First-principles data

According to EAM (force field), L12 Ni3Pt [Pm-3m] has a B0 of 211 GPa.
According to PW91, Ag2Na [Fd-3m] (at a pressure of 2.5 GPa) has a B0 of 68 GPa.
According to MACE-MPA-0 (machine-learned potential), InN5Sc4 [R-3m] has a B0 of 183 GPa.
At the PBE level, wurtzite indium nitride [P6_3mc] shows a B0 of 122 GPa. Experimentally, InN (P63mc) has a bulk modulus of 125.5 GPa (powder, x-ray diffraction in a diamond-anvil cell).
At the GFN1-xTB (tight binding) level, PbSi5C6 [P3m1] shows a B0 of 184 GPa.
At the SevenNet-0+D3(BJ) (machine-learned potential) level, In2Ga5N7 [I-4m2] shows a B0 of 165 GPa.
At the MACE-MPA-0 (machine-learned potential) level, NbO8Ta3 [C2/m] shows a B0 of 233 GPa.
According to PET-OMat-S (machine-learned potential), Li2Se2V [I222] has a B0 of 28 GPa.
At the MACE-MPA-0 (machine-learned potential) level, Cu3NaOS [R3m] shows a B0 of 45 GPa.
According to PBEsol, cubic cesium tin bromide has a B0 of 23 GPa.
According to r2SCAN, Cd2HgSSe2 [I-4m2] has a B0 of 54 GPa.
At the SevenNet-0 (machine-learned potential) level, Co3GeIrSi [Pm] shows a B0 of 167 GPa.
At the Stillinger-Weber (force field) level, Cd3Hg3S5Te [P3m1] shows a B0 of 62 GPa.
At the PBE+D3(BJ) level, Sb2Te3 (antimony(III) telluride) [Pnma] shows a B0 of 28 GPa. When Sb2Te3 (R-3m) is measured, the bulk modulus is 40 GPa (equation of state with B' = 4.0).
According to PET-OMat-S (machine-learned potential), AuNi5Zn6 [Pmmm] has a B0 of 142 GPa.
According to PBEsol, PbSi2C3 [P3m1] has a B0 of 168 GPa.
At the PBE level, ZrGeO4 (zirconium germanate) [P2_1/c] shows a B0 of 195 GPa. In the lab, ZrGeO4 (I41/a) shows a bulk modulus of 238 GPa.
According to PBEsol, As2In3P [Imm2] has a B0 of 59 GPa.
According to optB88-vdW, AlOI [Pmmn] has a B0 of 47 GPa.
According to PBEsol, L12 Cu3Ag [Pm-3m] has a B0 of 151 GPa.
At the PET-OMat-S (machine-learned potential) level, CaMnO2S [P4/mmm] shows a B0 of 86 GPa.
At the PBEsol level, NiAs-type platinum monobismuthide shows a B0 of 124 GPa.
According to MACE-MPA-0 (machine-learned potential), Co4Si4TiZr [C2/m] has a B0 of 188 GPa.
According to PET-OMAD-S (machine-learned potential), Ge3SnTe4 [C2/m] has a B0 of 47 GPa. In the lab, Ge3SnTe4 (alloy, R3m) shows a bulk modulus of 34 GPa (resonant ultrasound spectroscopy at room temperature).